MACE-MPA-0 (machine-learned potential) run on AgCsO (space group Cmcm, No. 63) finished: lowest optical phonon at the zone centre (negative if imaginary) = 25.82 cm⁻¹
DFT-PBEsol run on CdInGaTe4 (space group P222) (remark: without LO-TO splitting) finished: highest zone-center phonon = 208 cm-1
DFT-PBEsol run on CNbW (space group P3m1, No. 156) (remark: without LO-TO splitting) finished: highest zone-center phonon = 668 cm-1
MACE-MPA-0 (machine-learned potential) run on ScGaO3 (space group C2/c) finished: volume = 13.1 Å³/atom
DFT (r2SCAN) run on GeO6Si2 (space group C222, No. 21), +2% biaxial strain in the (001) plane finished: electron effective mass = 0.53 m_e
DFT-PBE run on CrAl3O6 (space group R3), at 6 GPa finished: largest spin moment on one atom = 2.364 μB
DFT-PBEsol run on BiHf2KO6 (space group Fm-3m, No. 225) finished: formation energy = -2.65 eV/atom
revTPSS run on CoCu2Sn (space group P4/mmm, No. 123) finished: density of states within about 0.2 eV of the Fermi level = 0.621 states/eV per atom, mean Fermi velocity = 3.902 10⁵ m/s, spin polarisation near the Fermi level = 5.82 %, largest spin moment on one atom = 0.493 μB
PBEsol0 run on ordered Si0.25Ge0.75 (space group P3m1, No. 156) finished: calculated band gap = 1.57 eV
DFT-PBEsol run on hcp Cu (space group P6_3/mmc, No. 194), +1.2% biaxial strain in the (11-20) plane finished: volume = 11.5 Å³/atom [experiment: unstrained Cu (Fm-3m): volume 11.81 Å³/atom (diffraction)]
WC run on NiZn (space group R-3m, No. 166), started as C2/m finished: formation energy = -0.18 eV/atom
PET-OMat-S (machine-learned potential) run on Fe5Pt2Ni3 (space group P2/m), at 12 GPa finished: volume = 11.1 Å³/atom